First-principles data

formula, symmetry, lab value, method, result
cubic ZrO2, "Fm-3m, No. 225", "ZrO2 (cubic, Fm-3m): bulk modulus 239 GPa (film, nanostructure, nanocrystalline, 5-10 nm grains, stabilizer-free, derived from indentation, nanoindentation)", LDA, B0 270 GPa
ZrTiSe4, "P-4m2, No. 115", ZrTiSe4 (P2/m): volume 23.13 Å³/atom (diffraction), PBE, volume per atom 23.2 Å^3/atom